First-principles data

ZrLi [Pm-3m]; DFT-PBEsol (remark: without LO-TO splitting); ω_max(Γ): 406 1/cm
D022 NbPd3 [I4/mmm]; DFT-PBEsol (remark: without LO-TO splitting); ω_max(Γ): 210 1/cm
trigonal strontium tin antimonide SrSn₂Sb₂ [P3̄m1]; DFT-PBEsol (remark: without LO-TO splitting); ω_max(Γ): 128 1/cm
half-Heusler AlLiSi, (110) plane strained biaxially by +2%; PBEsol+D3(BJ) (remark: without LO-TO splitting); ω_max(Γ): 383 1/cm
trigonal AuAg₂In intermetallic [P3m1]; DFT-PBEsol (remark: without LO-TO splitting); ω_max(Γ): 171 1/cm
hexagonal La2O3 [P-3m1], at 4 GPa; DFT-PBEsol (remark: without LO-TO splitting); ω_max(Γ): 451 1/cm [measured: La2O3 (P-3m1) at ambient pressure: highest zone-centre phonon = 408 cm⁻¹ (single crystal, Raman spectroscopy)]
tetragonal zirconium platinum silicide ZrPt₂Si₂ [I4/mmm]; DFT-PBEsol (remark: without LO-TO splitting); ω_max(Γ): 548 1/cm
hcp Ag [P63/mmc], +0.5% biaxial strain in the (0001) plane; PET-MAD-S 1.6 (machine-learned potential) (remark: without LO-TO splitting); ω_max(Γ): 161 1/cm
periclase (MgO); DFT-PBEsol (remark: without LO-TO splitting); ω_max(Γ): 393 1/cm [measured: highest zone-centre phonon = 396.5 cm⁻¹ (rocksalt, single crystal, 295 K, infrared reflectance)]
trigonal PtCuAl intermetallic [P3m1]; DFT-r2SCAN (remark: without LO-TO splitting); ω_max(Γ): 352 1/cm
wurtzite ZnO, (0001) plane strained biaxially by -2.4%; DFT-PBEsol (remark: without LO-TO splitting); ω_max(Γ): 563 1/cm [measured: unstrained ZnO (P63mc): highest zone-centre phonon = 551.7 cm⁻¹ (single crystal, 10 K, inelastic neutron scattering)]
α′-Ag3In [Pm-3m], -1% biaxial strain in the (001) plane; DFT-r2SCAN (remark: without LO-TO splitting); ω_max(Γ): 148 1/cm